Computed values

Ti3MoGa2 [Cmmm]
functional: r2SCAN meta-GGA
average volume per atom: 15.6 Å³/atom

tetragonal Cl$_{10}$Cs$_{3}$OTa$_{2}$ [I4/mmm, tetragonal]
functional: r2SCAN+rVV10
average volume per atom: 30.3 Å³/atom

tetragonal strontium rhodium platinum germanide Sr$_{2}$Rh$_{3}$PtGe$_{4}$ [P$\bar{4}$m2, tetragonal]
functional: r2SCAN meta-GGA
average volume per atom: 18.9 Å³/atom

VNiZn [Pmmn]
functional: r2SCAN meta-GGA
average volume per atom: 12.4 Å³/atom

cubic BaGe$_{2}$ (barium digermanide) [P4$_{3}$32, cubic]
functional: r2SCAN meta-GGA
average volume per atom: 27.9 Å³/atom
measured: BaGe2 (I41/amd): volume = 27.76 Å³/atom (diffraction)

cubic Mn-Rh-Zn compound MnRhZn$_{2}$ [Fm$\bar{3}$m, cubic]
functional: r2SCAN meta-GGA
average volume per atom: 13.6 Å³/atom

orthorhombic V-Ru-Rh compound V$_{3}$RuRh$_{4}$ [Amm2, orthorhombic]
functional: r2SCAN meta-GGA
average volume per atom: 13.5 Å³/atom

orthorhombic Au$_{2}$Na$_{4}$PSb [Amm2, orthorhombic]
functional: r2SCAN meta-GGA
average volume per atom: 23.6 Å³/atom

triclinic C$_{20}$H$_{10}$F$_{8}$O$_{4}$ [P$\bar{1}$, triclinic]
functional: r2SCAN+rVV10
average volume per atom: 10.1 Å³/atom
measured: volume = 11.25 Å³/atom (203 K, diffraction)

orthorhombic Sc-Cu-Zn compound ScCuZn [Amm2, orthorhombic]
functional: r2SCAN meta-GGA
average volume per atom: 15.6 Å³/atom

orthorhombic vanadium aluminum antimonide V$_{12}$Al$_{3}$Sb [Pmmm, orthorhombic]
functional: r2SCAN meta-GGA
average volume per atom: 14.1 Å³/atom

monoclinic VPbCsBr₆ [C2, monoclinic]
functional: r2SCAN+U+rVV10
average volume per atom: 39.4 Å³/atom